Computed values

r2SCAN+U+rVV10 predicts that VKSbI6 in P312 has a volume of 41.0 Å³/atom.
r2SCAN+U predicts that Mn3O2F4 in C2 has a volume of 11.7 Å³/atom.
r²SCAN predicts that CuInSn in F-43m has a volume of 21.3 Å³/atom.
r2SCAN+rVV10 predicts that MgN2Cl2 in C2/m has a volume of 21.1 Å³/atom.
r²SCAN gives intermetallic MgInSn in I4mm a volume of 24.5 Å³/atom.
r2SCAN+U gives the sodium molybdenum fluoride Na3MoF7 in Cm a volume of 13.3 Å³/atom.
r²SCAN predicts that Pr3Si2S8Cl in C2/c has a volume of 23.8 Å³/atom. As measured, it has a volume of 23.02 Å³/atom (diffraction).
r2SCAN+U+rVV10 predicts that the rubidium magnesium nickel chloride RbMgNiCl6 in C2 has a volume of 27.1 Å³/atom.